Computed values

| crystal | symmetry | case | functional | remark | result | observed |
|---|---|---|---|---|---|---|
| Sc$_2$In$_2$AlN$_5$ | R3m | at 8 GPa | r2SCAN+D3(BJ)-ATM | - | calculated band gap 2.2 eV | - |
| TaHf$_2$Mo$_3$Al$_2$ | C2 | - | r2SCAN | - | density of states within about 0.2 eV of the Fermi level 1.023 states/eV per atom | - |
| TiVCo$_2$Bi$_2$ | P$\bar{4}$m2 | constrained to the TiVCo$_2$Sb$_2$ lattice | r2SCAN | - | density of states within about 0.2 eV of the Fermi level 0.390 states/eV per atom; spin polarisation near the Fermi level 99.16 %; largest spin moment on one atom 1.617 μB | - |
| RbNa$_2$P | R$\bar{3}$m | - | PBEsol | - | calculated smallest direct gap 0.166 eV | - |
| Cu$_2$IrAg | Pmmm | - | optB88-vdW | - | volume 14 Å³ per atom | - |
| Ag$_2$CdSnSe$_2$S$_2$ | Pm | - | PBEsol | - | transverse speed of sound in a polycrystal 1.456 km/s; elastic Debye temperature 166.7 K | - |
| Mo$_2$CSi | Imm2 | - | r2SCAN | doubtful: the cells may differ in a second way, such as a distortion that only some of them made, so their differences needn't come from the stated change | density of states within about 0.2 eV of the Fermi level 0.523 states/eV per atom; mean Fermi velocity 4.086 10⁵ m/s; Drude plasma energy (mean over directions) 4.664 eV; resistivity times mean free path, ρλ (mean over directions) 10.65 10⁻¹⁶ Ω m² | - |
| K$_2$CaCdSb$_2$ | P$\bar{4}$m2 | [100] axis strained uniaxially by +2.4% | PET-MAD-S 1.6 (machine-learned potential) | - | energy relative to the unstrained cell 2.488 meV/atom; uniaxial stress, positive in tension 0.958 GPa | - |
| zircon-type YVO$_4$ | - | - | LDA | - | volume 13 Å³ per atom | volume 13.28 Å³/atom (diffraction) |
| Y$_4$SnN$_2$S | P$\bar{6}$m2 | - | vdW-DF2 | - | volume 21 Å³ per atom | - |
| ScRhH$_6$ | R$\bar{3}$m | - | PBEsol | - | lowest optical phonon at the zone centre (negative if imaginary) 40.22 cm⁻¹ | - |
| V$_3$Nb$_3$Pt$_2$ | R32 | - | HSE06 | - | calculated band gap 0.0 eV | - |